When Ag2PdAl (space group P3m1) (at 2.5 GPa) is calculated with CHGNet 0.3.0 (machine-learned potential), the V/N is 16.2 Å^3/atom. When ordered Sb2Se0.5Te2.5 (space group R-3m) is calculated with PET-OMat-S+D3(BJ) (machine-learned potential), the V/N is 30.6 Å^3/atom. We ran DFT-PBEsol on Au4NiIn2Sn (space group Pmm2) and found that its V/N is 19.0 Å^3/atom. We ran MS2 on Hf2NS (space group P4/mmm) and found that its V/N is 14.1 Å^3/atom. When ordered Sn0.5Si0.5Se2 (space group C2) ((001) in-plane biaxial strain of +0.5%) is calculated with MACE-MPA-0 (machine-learned potential), the V/N is 33.4 Å^3/atom. We ran PET-OMat-S (machine-learned potential) on Sn3Ge2C (space group Imm2) and found that its V/N is 24.6 Å^3/atom. When NiWMoAl (space group F-43m) is calculated with DFT (LDA), the V/N is 13.8 Å^3/atom. When GeTiCSn (space group Pmm2) is calculated with DFT-PBE, the V/N is 19.7 Å^3/atom. When Mn2FeTe3 (space group R32) ((0001) in-plane biaxial strain of -1.5%) is calculated with PET-OMat-S (machine-learned potential), the V/N is 21.5 Å^3/atom. We ran PBE+D3(BJ) on BiSbSe3 (space group R3m) and found that its V/N is 27.1 Å^3/atom. When InGa2N3 (space group Cm) ((100) in-plane biaxial strain of +2%) is calculated with GFN1-xTB (tight binding), the V/N is 14.6 Å^3/atom. When Hf4NbN5 (space group I4/mmm) ((100) in-plane biaxial strain of -1.2%) is calculated with PET-OMat-S (machine-learned potential), the V/N is 11.4 Å^3/atom. When ordered Cd0.5Zn0.5Se (space group P3m1) ((0001) in-plane biaxial strain of +0.5%) is calculated with DFT-PBE, the V/N is 26.7 Å^3/atom. We ran DFT-PBE on WTa3O8 (space group Pmmm) (uniaxial strain ε = +1.6% along [100]) and found that its V/N is 11.9 Å^3/atom. When Cu3TeS3Cl (space group R3m) ((0001) in-plane biaxial strain of +3%) is calculated with DFT-PBEsol, the V/N is 20.1 Å^3/atom. In experiments on unstrained Cu3TeS3Cl (R3m), the volume is 20.34 Å³/atom (293 K, diffraction). We ran DFT (r2SCAN) on La2CoIn5Ga5 (space group I-4m2) ((100) in-plane biaxial strain of -0.5%) and found that its V/N is 22.8 Å^3/atom. When In2Ga2PAs3 (space group Pm) ((001) in-plane biaxial strain of -1.2%) is calculated with DFT-PBEsol, the V/N is 24.2 Å^3/atom. When PdNiSi2 (space group Pmm2) is calculated with DFT-PBE, the V/N is 13.2 Å^3/atom. When BiFeO3 (space group P4mm) is calculated with rev-vdW-DF2, the V/N is 13.1 Å^3/atom. Experimentally, BiFeO3 (R3c) has a volume of 12.46 Å³/atom (298 K, diffraction). When HgGeNAs (space group P3m1) is calculated with PET-OMAD-S (machine-learned potential), the V/N is 19.6 Å^3/atom. When ordered Sn0.5Si0.5O2 (space group C2) (at a pressure of 4.5 GPa) is calculated with SevenNet-l3i5 (machine-learned potential), the V/N is 15.3 Å^3/atom. When In5Sn (space group R32) is calculated with DFT-PBE, the V/N is 28.1 Å^3/atom. When LaTaTe (space group P4/nmm) (at 8 GPa) is calculated with DFT-PBE, the V/N is 26.3 Å^3/atom. We ran PET-OMat-S (machine-learned potential) on Mo3Ru3Ge2Si (space group P-6) and found that its V/N is 14.7 Å^3/atom. When Ba2CaWO6 (space group I4/m) is calculated with SevenNet-0 (machine-learned potential), the V/N is 15.5 Å^3/atom. When Ba2CaWO6 (I4/m) is measured, the volume is 14.76 Å³/atom (diffraction). We ran DFT (r2SCAN) on Ta3NbN4 (space group Cm) and found that its V/N is 10.7 Å^3/atom. When Ge-I is calculated with SCAN, the V/N is 22.8 Å^3/atom. As measured, it has a volume of 22.64 Å³/atom (298 K, diffraction). We ran DFT-PBE on Sb (space group Fm-3m) and found that its V/N is 27.5 Å^3/atom. Measurements on it find a volume of 24.49 Å³/atom (diffraction). When WZ InP is calculated with DFT-PBEsol, the V/N is 25.3 Å^3/atom. In experiments on InP (F-43m), the volume is 25.03 Å³/atom (diffraction). We ran DFT (r2SCAN) on RhCd (space group P63/mmc) and found that its V/N is 20.0 Å^3/atom. When ScTlSe2 (space group R-3m) is calculated with DFT (r2SCAN), the V/N is 26.2 Å^3/atom. We ran SCAN on TiVNbN3 (space group P3m1) and found that its V/N is 9.7 Å^3/atom.